Computed values

DFT (r2SCAN) predicts that a (101)-oriented surface of AuFe2Zr3 in P4/mmm, tetragonal (8.9 Å thick film) has an electron work function of 3.8 eV.
PET-MAD-S 1.6 (machine-learned potential) gives W2MoBaSe3 in P2_1/m, monoclinic a transverse sound velocity vt of the polycrystalline aggregate of 1.830 km s⁻¹ and an elastic Debye temperature θD of 213.8 K.
MACE-MPA-0 (machine-learned potential) gives Hg2MgTe3 in Imm2, orthorhombic a formation energy of -0.4 eV per atom.
TM predicts that a neutral Ag-on-Sn antisite in BaAgSn in P4/nmm (24-atom cell, from the pure elements) (remark: doubtful: it includes the strain energy of another functional's geometry) has a defect formation enthalpy ΔHf of 1.2 eV.
DFT (PBEsol) gives a (110)-oriented surface of gallium vanadate in Cmcm, orthorhombic (4.6 Å thick film) a calculated bandgap of 2.3 eV.
DFT (PBEsol) gives a slab cut parallel to the (100) plane of Ag6Pt5 (thickness ≈ 9 Å, indexed as {211} in the underlying cubic cell, Ni substituted for the outermost Pt) an electron work function of 4.8 eV.
BEEF-vdW gives Cu5U in F-43m, cubic a density of states within about 0.4 eV of the Fermi energy of 2.346 states/eV per atom.
r²SCAN+SOC gives a (100)-oriented surface of GaIr2YSi in P4/nmm, tetragonal (6.1 Å thick film) a density of states within about 0.2 eV of the Fermi energy of 0.497 states/eV per atom.
hybrid DFT (HSE06) predicts that the (001) surface of Nb11W in Immm (9.8 Å film) (remark: doubtful: it includes the strain energy of another functional's geometry) has a surface energy σ of 2.4 J/m².
revTPSS gives beta-quartz germanium dioxide in P6_222, hexagonal (remark: doubtful) a hole effective mass (harmonic mean over directions) of 3.533 m_e.
PBEsol+SOC predicts that the (010) surface of Li2NiO3 in C2/m (4.2 Å film) has an electron work function of 5.4 eV.
r²SCAN+SOC predicts that a neutral Sb vacancy (V_Sb) (site 2 of 3) in Ni3PtSr2Sb4 in P-4m2, tetragonal (30-atom simulation cell) has a density of states within about 0.4 eV of the Fermi energy of 0.571 states/eV per atom.
DFT (r2SCAN) predicts that the (11-20) surface of TiZnGa in P-6m2 (16.7 Å film) has a ⟨dNN⟩ of 2.561 angstrom, an extent of the slab's atomic coordinates along the surface normal of 15.16 angstrom and a minimum atomic pair distance r_min of 2.399 angstrom.
MS1 predicts that Nb3S4 in P6_3/m, hexagonal has a density of states within about 0.4 eV of the Fermi energy of 0.418 states/eV per atom.
HISS predicts that Sn3ZrS7Se in Pm, monoclinic (remark: doubtful) has a hole effective mass (harmonic mean over directions) of 0.514 m_e.
TASK predicts that Br substituting for O (next to 1 Sn and 2 Ti) in Sn2TiO4 in P42/mbc (1 in 16) has a net magnetic moment of the simulation cell (spin only) of 1 μ_B and a largest local magnetic moment (spin contribution) of 0.448 μ_B.
hybrid DFT (HSE06) predicts that Ni-site Al (Al_Ni) in NiHf4Si in P4/mcc, tetragonal (1 of 4 replaced) has a density of states within about 0.4 eV of the Fermi energy of 0.697 states/eV per atom.
DFT (PBEsol) predicts that GaTlO2 in Ima2, orthorhombic has a mean atomic volume of 15 A^3/atom.
DD-r²SCANH predicts that vanadium-site Sc (Sc_V) (4-fold site) in beta-vanadium pentoxide in P2_1/m, monoclinic (1 of 8 replaced) (remark: doubtful) has a calculated maximum bandgap in the neighbourhood of the Fermi energy of 1.589 eV. When undoped V2O5 (layered bulk V2O5, Pmmn) is measured, the optical gap is 2.35 eV (optical measurement from earlier literature).
HSE12s gives neutral antisite Pd on the Cu sublattice (Pd_Cu) (site 6 of 7) in Cu13Pd3 in Amm2, orthorhombic (32-atom simulation cell) a density of states within about 0.4 eV of the Fermi energy of 0.223 states/eV per atom.
DFT (r2SCAN) gives Ba3In2AsP3 in Cm a hole effective mass (harmonic mean over directions) of 0.419 m_e and a Ba3In2As4–Ba3In2P4 mixing energy (C2/m endmembers as reference) of 12.05 meV atom⁻¹.
DFT-LDA gives Sn substituting for Al (3-fold site) in BaSr4InAl5 in P-6m2 (1 in 20) (remark: doubtful: it includes the strain energy of another functional's geometry) a ΔE_sub of -0.9 eV.
HSEsol predicts that a (110)-oriented surface of Al3Cu2Sr4 in C2/m, monoclinic (11.7 Å thick film) has a density of states within about 0.2 eV of the Fermi energy of 0.514 states/eV per atom.
r²SCAN+SOC predicts that a (010)-oriented surface of Sn2Pd2La in C2/m, monoclinic (10.2 Å thick film) has a density of states within about 0.2 eV of the Fermi energy of 0.559 states/eV per atom.
r²SCAN+D3(BJ)-ATM predicts that a (110)-oriented surface of La2MgCa in P4/mmm, tetragonal (14.1 Å thick film) has a density of states within about 0.2 eV of the Fermi energy of 0.946 states/eV per atom.
MS-PBEl predicts that vanadium-site Ni (Ni_V) in L12 Co3V (1 of 8 replaced) (remark: doubtful) has a density of states within about 0.4 eV of the Fermi energy of 0.753 states/eV per atom, a spin polarization near the Fermi level of -72.72 %, a net magnetic moment of the simulation cell (spin only) of 19.15 μ_B and a largest local magnetic moment (spin contribution) of 1.323 μ_B.
r²SCAN+D3(BJ) predicts that Ga3In9SbSe11 in P-62m, hexagonal (middle dopant pair) has a d_min(Sb–Sb) of 4.869 angstrom.
DFT (PBEsol) gives Pb5STe2Se2 in Imm2, orthorhombic (remark: doubtful: the cell and its end members may not have kept one structure) a Pb5SSe4–Pb5STe4 mixing energy (Immm endmembers as reference) of 16.18 meV atom⁻¹.
hybrid DFT (HSE06) predicts that the (100) surface of Mg2C3 in Pnnm (15.8 Å film) has a calculated minimum direct band gap of 2.252 eV.
r²SCAN+D3(BJ) gives a (100)-oriented surface of Cu5Rh2 in C2/c, monoclinic (11.4 Å thick film) a surface energy σ of 2.5 J/m².
WC predicts that O-site S (S_O) (site 2 of 2) in 9R-barium ruthenate (1 of 18 replaced) has a density of states within about 0.4 eV of the Fermi energy of 0.606 states/eV per atom.
DFT (r2SCAN) predicts that neutral antisite Sb on the P sublattice (Sb_P) (site 4 of 4) in Ga5P4Sb in Cm, monoclinic (30-site supercell, all Δμ = 0 relative to the elemental phases) has a defect formation enthalpy ΔHf of 0.8 eV.